At the HSE06 level, Fr1 K2 Nb1 O4 [No. 121] ([110], [001] shear strain component = +4.5%) shows a computed minimum vertical band gap of 5.074 eV, a harmonic average of the effective mass of holes over crystal directions of 2.836 m_0, a strain-induced change in total energy of 1.747 meV atom⁻¹ and a stress in shear of 0.570 GPa.
According to r2SCAN, Al4 Lu2 Ni1 Si2 [No. 139] has a DOS near EF (about ±0.2 eV) of 0.321 states/eV per atom.
At the r²SCAN+rVV10 level, C1 Mo1 Si2 Ta1 Y2 [No. 8] (lattice fixed to that of Y2CrMoCSi2) shows a computed bandgap energy of 0.00 eV.
At the HSE06 level, Ag2 Au1 Sn4 [No. 12] shows a computed bandgap energy of 0.00 eV.
According to r2SCAN, Pb3 Se2 Te2 Zn1 [No. 65] has a mass per unit volume of 7.702 g/cm^3, a mean NN distance of 2.968 Å, an a-axis lattice constant of 8.728 Å, a length of lattice vector b of 12.82 Å, a length of lattice vector c of 4.239 Å and a ⟨dNN⟩ (Zn site, 6-fold coordination) of 2.984 Å.
At the r2SCAN level, Cu2ZrTe3 [P21/m] (remark: doubtful: it includes the strain energy of another functional's geometry) shows an enthalpy of formation of -0.59 eV/atom.
At the MACE-MPA-0 (machine-learned potential) level, ZrRuIr2 [P4/mmm] shows a wavenumber of the lowest-lying optical phonon at the Brillouin zone centre (negative if imaginary) of 72.58 cm-1.
At the HSE06 level, Sc4In3N7 [I4/mmm] (I4/mmm order with 38% unlike pairs) shows a computed minimum vertical band gap of 1.673 eV and an E − E(I4mm ordering) of -2.363 meV atom⁻¹.
At the SevenNet-0 (machine-learned potential) level, Nb2Co3Mo [R-3m] shows a stiffness matrix element C44 of 49.28 GPa, a Poisson's ratio from the Hill-averaged bulk and shear moduli of 0.376, a speed of sound (longitudinal, polycrystalline) of 5.706 km s⁻¹, a polycrystalline shear wave velocity of 2.543 km s⁻¹ and a Debye temperature ΘD from the average sound velocity of 355.7 K.
According to GLLB-SC, C2 Si1 Ti1 [No. 186] (lattice fixed to that of HfSiC2) has a computed bandgap energy of 2.15 eV.
At the rVV10 level, Pt2 S6 Ta1 [No. 12] shows an enthalpy of formation of -0.61 eV/atom.
At the PBEsol+D3(BJ) level, P [Pa-3] (at 1.5 GPa) (remark: doubtful) shows a DOS near EF (about ±0.4 eV) of 0.347 states/eV per atom.
At the SevenNet-0 (machine-learned potential) level, SnO2 [Fd-3m] (-2.4% uniaxial strain along [110]) shows an average volume per atom of 15.3 Å3/atom. Measurements on unstrained SnO2 (P42/mnm) find a volume of 11.92 Å³/atom (diffraction).
According to HSE06, Cs1 K1 Se4 Tl2 [No. 97] (I422-ordered, unlike-pair fraction 33%) has a mass per unit volume of 5.671 g/cm^3, a mean NN distance of 2.913 Å, an a-axis lattice constant of 8.513 Å and a length of lattice vector c of 21.74 Å.
At the PET-OMat-S (machine-learned potential) level, Mg2Cu3Si [R-3m] shows a stiffness matrix element C44 of 48.68 GPa, a Poisson's ratio from the Hill-averaged bulk and shear moduli of 0.261, a speed of sound (longitudinal, polycrystalline) of 5.666 km s⁻¹, a polycrystalline shear wave velocity of 3.224 km s⁻¹ and a Debye temperature ΘD from the average sound velocity of 439.1 K.
According to LDA, Pb2 Se1 Te1 [No. 227] has an average volume per atom of 30.4 Å3/atom.
At the MN12-SX level, Pb6 S2 Se1 Te3 [No. 12] ((001) biaxial strain, ε = -0.75%) shows an E_onset (α = 10 μm⁻¹) of 2.001 eV, a reflectance at 589 nm of 49.10 %, an index of refraction at 589 nm of 5.591, an extinction coefficient at 589 nm of 0.707, an index of refraction at 193 nm of 0.841 and an extinction coefficient at 193 nm of 1.711.
At the optB88-vdW level, Ga7AlTe8 [P3m1] shows a computed minimum vertical band gap of 0.699 eV.
At the BEEF-vdW level, Co4 Si1 [No. 87] (moments aligned in the same direction) shows an average volume per atom of 10.8 Å3/atom.
According to HSE06+D3(BJ), ZnSeO4 [I41/a] has an E_onset (α = 10 μm⁻¹) of 5.485 eV, a reflectance at 589 nm of 9.319 %, an index of refraction at 589 nm of 1.879, an extinction coefficient at 589 nm of 0.000, an index of refraction at 193 nm of 2.194 and an extinction coefficient at 193 nm of 0.366.
At the r²SCAN+rVV10 level, Fe1 Mn1 Ni5 Pd1 [No. 38] shows a DOS near EF (about ±0.2 eV) of 0.459 states/eV per atom, a near-EF spin polarization of -42.54 % and a maximum atom-resolved spin moment of 3.726 μB.
At the PBEsol level, Al1 In1 Ni2 Ta2 [No. 115] (remark: without LO-TO splitting) shows a highest phonon wavenumber at q = 0 (without LO–TO splitting) of 322 cm-1.
At the r2SCAN level, Co3B [I-42m] (remark: doubtful) shows an enthalpy of formation of -0.13 eV/atom.
At the r2SCAN level, Au1 Mo2 [No. 139] (P = 15 GPa) shows a relative volume variation of -5.348 %.